Simulation summary

crystal & space group & system & theory & remark & result & observed \\
\hline
AgCdTe4 & P21/c & - & r2SCAN meta-GGA & - & crystallographic density D$_{x}$ 6.71 g/cm3; formation energy ΔE$_{cp}$ relative to the most competing phases 45 meV/atom; E$_{coh}$ 2.34 eV/atom; density of states at the Fermi level 0.37 per eV per atom & - \\
Sc2Ni4Ga3 & Cmce & (041) surface, no spin & r2SCAN meta-GGA & - & specific surface energy 1.65 J m-2 & - \\
CrV(P2O7)2 & P1 & - & r²SCAN+U & - & bulk modulus K 72 GPa & - \\
monoclinic gold chromium telluride (AuCrTe$_{4}$) & P2/m & - & r²SCAN+rVV10 & - & largest local moment 3.13 μ_B; saturation magnetisation μ_0M_s 0.00 T; spin polarization ratio at the Fermi energy (absolute value) 0.00 %; E(lowest non-FM order) − E(FM) -53 meV per magnetic atom & - \\
monoclinic LaAsP$_{4}$ & P2$_{1}$/m & - & r2SCAN meta-GGA & - & shear elastic modulus 30 GPa; modulus of elasticity in tension 77 GPa & - \\
tetragonal intermetallic Mo$_{5}$Mn & P4/mmm & double counting: fixed, bands: r2scan, kelvin: 600 & r²SCAN+DMFT at 600 K with a fixed double counting & with mostly assumed scattering & κ$_{e}$(600 K) from paramagnetic DMFT 51.5 W/(m K) & - \\
HfCu2 & P6/mmm & - & r2SCAN meta-GGA & - & calculated band gap 0.00 eV & - \\
Y4Zn3Al & Pmmm & - & r2SCAN meta-GGA & - & mean atomic volume 22.9 A^3/atom & - \\
Zn2Ga2O5 & R3m & - & HSE06 hybrid DFT & - & calculated smallest direct band-gap energy E$_{g}$,dir 3.00 eV & - \\
rhombohedral strontium bismuth oxide (Sr$_{3}$BiO$_{6}$) & R-3 & - & r2SCAN meta-GGA & - & largest local moment 0.17 μ_B; saturation magnetisation μ_0M_s 0.07 T; spin polarization ratio at the Fermi energy (absolute value) 100 %; E(lowest non-FM order) − E(FM) 12 meV per magnetic atom & - \\
Lu4SiSe3 & I4/mmm & (100) surface & r2SCAN meta-GGA & - & WF 2.87 eV & - \\
hexagonal RbSrCO$_{3}$F & P-6m2 & - & r2SCAN meta-GGA & - & mean atomic volume 16.6 A^3/atom & volume = 16.65 Å³/atom (293 K, diffraction) \\